With PBEsol, we obtain for LiMg₃O₄Rb in Cm (in the unit cell of RbLiCd₃O₄) (remark: without LO-TO splitting) a highest-frequency Γ mode without LO–TO splitting of 521 cm^-1.

With rVV10, we obtain for XeF2 in I4/mmm (at 4 GPa) (remark: without LO-TO splitting) a highest-frequency Γ mode without LO–TO splitting of 463 cm^-1.

Calculations on Al₃CuTi₂ in R3̄m (+2.25% biaxial strain parallel to (112̄0), zero out-of-plane strain) with PBEsol (remark: without LO-TO splitting) yield a highest-frequency Γ mode without LO–TO splitting of 516 cm^-1.

With PBEsol, we obtain for Ag₂Al₂SSe₂Te in C2 ((001) in-plane biaxial strain of +0.5%) (remark: without LO-TO splitting) a highest-frequency Γ mode without LO–TO splitting of 401 cm^-1.

With PET-MAD-S 1.6+D3(BJ) (machine-learned potential), we obtain for Al4N3P in Cm (remark: without LO-TO splitting) a highest-frequency Γ mode without LO–TO splitting of 710 cm^-1.

Calculations on WZ aluminium arsenide (P = 1 GPa) with PBEsol (remark: without LO-TO splitting) yield a highest-frequency Γ mode without LO–TO splitting of 363 cm^-1. Experiment gives AlAs (zinc blende, F-43m) at ambient pressure a highest zone-centre phonon of 363 cm⁻¹ (Raman).

Calculations on PdRuV₆ in Pm3̄ with PBEsol (remark: without LO-TO splitting) yield a highest-frequency Γ mode without LO–TO splitting of 321 cm^-1.

Calculations on BaMg₅P₄ in P3̄m1 with r2SCAN (remark: without LO-TO splitting) yield a highest-frequency Γ mode without LO–TO splitting of 358 cm^-1.

With PBEsol, we obtain for SiTaV in P4/nmm (remark: without LO-TO splitting) a highest-frequency Γ mode without LO–TO splitting of 410 cm^-1.

With PET-OMat-S (machine-learned potential), we obtain for MnNaSe₂ in I4̄m2 (remark: without LO-TO splitting) a highest-frequency Γ mode without LO–TO splitting of 261 cm^-1.

Calculations on BaAuZn2Ga in Imm2 with PBEsol (remark: without LO-TO splitting) yield a highest-frequency Γ mode without LO–TO splitting of 176 cm^-1.

With HSE06, we obtain for HgSiF₆ (mercuric fluorosilicate) in R3̄ (in the unit cell of HgGeF₆) (remark: without LO-TO splitting) a highest-frequency Γ mode without LO–TO splitting of 685 cm^-1.

With BEEF-vdW, we obtain for BaSi₂ (barium silicide) in P6/mmm (under uniaxial strain of +0.5% in the [112̄0] direction) (remark: without LO-TO splitting) a highest-frequency Γ mode without LO–TO splitting of 415 cm^-1. Measurements on BaSi2 (orthorhombic, Pnma) find a highest zone-centre phonon of 486 cm⁻¹ (film, Raman microscopy).

Calculations on Au₂CaIn₂Mg in P3̄m1 with PBEsol (remark: without LO-TO splitting) yield a highest-frequency Γ mode without LO–TO splitting of 222 cm^-1.

With HISS, we obtain for Au₃CaSi₆Sr₂ in C2/m (remark: without LO-TO splitting) a highest-frequency Γ mode without LO–TO splitting of 337 cm^-1.

Calculations on PtRu in P4/mmm (+3.6% [100]/[001] shear strain) with PBEsol (remark: without LO-TO splitting) yield a highest-frequency Γ mode without LO–TO splitting of 221 cm^-1.